Calculated properties

Formula & Symmetry & Case & Theory & Remark & Result & experiment \\
\hline
Zn$_2$HfSnO$_6$ & No. 146 & biaxial ε$_∥$ = +1%, (0001) plane & HSE06@PBE & - & calculated E$_g$ 4.46 eV & - \\
tungsten diphosphide & No. 12 & -1.5% uniaxial deformation along [010] & PBE & - & DOS within ~0.2 eV of E$_F$ 0.269 states/eV per atom & - \\
SnSi$_2$O$_6$ & No. 5 & with the lattice vectors of Si$_2$GeO$_6$ & PBE & doubtful & harmonic mean of the directional hole effective masses 2.778 m0 & - \\
In$_3$GaSe$_4$ & No. 156 & biaxial ε$_∥$ = +1%, (0001) plane & PET-OMAD-S+D3(BJ) (machine-learned potential) & - & energy relative to the unstrained structure 1.435 meV/atom; ⟨σ$_∥$⟩ (tension positive) 0.847 GPa & - \\
RuNiGeSi & No. 11 & biaxial ε$_∥$ = +4.5%, (010) plane & PBEsol & - & V/N 14.0 Å³/atom & - \\
BaSrZr$_2$O$_6$ & No. 225 & - & HSEsol & doubtful: it includes the strain energy of another functional's geometry & relative energy E$_{rel}$ (reference: Amm2 ordering) 3.404 meV/atom & - \\
Cd3SeTe2 & I-4m2 & - & PBEsol+D3 & - & c$_{33}$ 57.79 GPa; c$_{44}$ 19.54 GPa; VRH Poisson's ratio 0.372; speed of sound (longitudinal, polycrystalline) 3.366 km/s; speed of sound (shear waves, polycrystal) 1.517 km/s; θ$_D$^el 162.5 K & - \\
cubic perovskite lead metastannate & - & - & PBE & doubtful & harmonic mean of the directional hole effective masses 1.466 m0 & - \\
WHfCSi & No. 160 & with the lattice vectors of WTiCSi & PBE & - & calculated E$_g$ 0.00 eV & - \\
SnNF & No. 216 & - & PBE & - & calculated lowest direct bandgap 0.381 eV & - \\
VNb$_2$TaO$_8$ & No. 10 & +1% uniaxial deformation along [100] & BLYP & doubtful & DOS within ~0.4 eV of E$_F$ 0.444 states/eV per atom; spin polarization near the Fermi level 34.09 %; maximum local spin moment 1.737 μ_B & - \\
MoFe & No. 123 & - & LDA & - & DOS within ~0.2 eV of E$_F$ 0.940 states/eV per atom; spin polarization near the Fermi level 1.65 %; maximum local spin moment 2.473 μ_B & - \\
Fe2Co5Pt3 & P3m1 & - & PET-OMat-S (machine-learned potential) & - & ΔE$_f$ 0.07 eV atom⁻¹ & - \\
Hf$_2$N$_2$O & No. 36 & - & B3LYP & - & calculated lowest direct bandgap 4.906 eV & - \\
NbSi$_6$C$_7$ & No. 160 & biaxial ε$_∥$ = +1%, (0001) plane & r²SCAN & - & V/N 11.1 Å³/atom & - \\
cubic elpasolite Rb$_2$KVF$_6$ & - & -2.4% uniaxial deformation along [111] & WC & - & magnetic moment 0.20 μB/atom & - \\
HfGeO4 & Cmmm & - & PBE & - & calculated E$_g$ 1.67 eV & - \\
HfAg$_3$C & No. 221 & - & MACE-MPA-0 (machine-learned potential) & without LO-TO splitting & maximum zone-center phonon frequency (no LO-TO splitting) 406 cm⁻¹ & - \\
IrCu$_2$Al$_6$ & No. 139 & at a pressure of 3 GPa & LDA & - & DOS within ~0.2 eV of E$_F$ 0.326 states/eV per atom & - \\
CuPt-ordered GaAlAs$_2$ & No. 160 & - & GFN1-xTB (tight binding) & without LO-TO splitting & maximum zone-center phonon frequency (no LO-TO splitting) 322 cm⁻¹ & - \\
SrPbTi$_2$O$_6$ & No. 121 & - & PBE & - & ΔE$_f$ -2.71 eV atom⁻¹ & - \\
ZrMo2O8 & C2/c & +1.5% biaxial strain in the (010) plane & vdW-DF-cx & - & V/N 13.2 Å³/atom & unstrained ZrMo2O8 (C2/c): volume 13.00 Å³/atom (diffraction) \\
Si$_5$C$_3$ & No. 215 & - & PET-OMAD-S (machine-learned potential) & - & V/N 12.5 Å³/atom & - \\
PtPd4 & R-3m & +1% uniaxial strain along [0001] & PBEsol & - & mean strain normal to the load axis -0.318 % & - \\
Ga3AsSb2 & Imm2 & -1.6% uniaxial strain along [100] & PBE & - & V/N 27.5 Å³/atom & - \\
LaYAl$_2$O$_6$ & No. 155 & -2% uniaxial deformation along [0001] & PBE & - & mean strain normal to the load axis 0.371 % & - \\
Sr2MnS4 & I4/mmm & +3.6% biaxial strain in the (001) plane & PBEsol & doubtful & energy relative to the unstrained structure 16.43 meV/atom & - \\
MgAl & No. 166 & - & r²SCAN & without LO-TO splitting & maximum zone-center phonon frequency (no LO-TO splitting) 315 cm⁻¹ & - \\
MnCo2NiB2 & Cm & - & PET-OMat-S (machine-learned potential) & - & K$_0$ 222 GPa & - \\
Zn$_8$S$_5$Se$_3$ & No. 156 & -1% uniaxial deformation along [1$\bar{1}$00] & GLLB-SC & - & m$_e$* 0.17 m0 & - \\
cubic aluminum antimonide & - & biaxial ε$_∥$ = +2%, (001) plane & PET-MAD-S 1.6 (machine-learned potential) & - & energy relative to the unstrained structure 5.284 meV/atom; ⟨σ$_∥$⟩ (tension positive) 1.422 GPa & - \\
cesium peroxide & No. 71 & at a pressure of 1 GPa & PBE & - & longest Cs–neighbour distance in the first coordination sphere 3.127 angstrom; volume change -4.330 % & - \\